formula	symmetry	method	volume [A^3/atom]	experiment
Cs2CuCl4	Pnma, orthorhombic	B3LYP	36.7	volume 32.86 Å³/atom (diffraction)
Heusler Rh2MnGe	Fm-3m	r2SCAN+D3	13.6	-
zinc-blende AlN	-	HSE06+D3	10.2	AlN (P63mc): volume 10.43 Å³/atom (diffraction)
post-perovskite CaPtO3	-	r2SCAN, at 300 K with vibrations	11.6	volume 11.40 Å³/atom (diffraction)
Ag2MoI4O14	C2/c	optB88-vdW	14.7	volume 14.80 Å³/atom (293 K, diffraction)
gahnite (ZnAl2O4)	-	LAK	9.6	volume 9.44 Å³/atom (diffraction)
α-Li3N	-	BEEF-vdW	11.2	volume 11.36 Å³/atom (diffraction)
Ni2TaAl	Fm-3m, cubic	vdW-DF3-opt2	13.2	-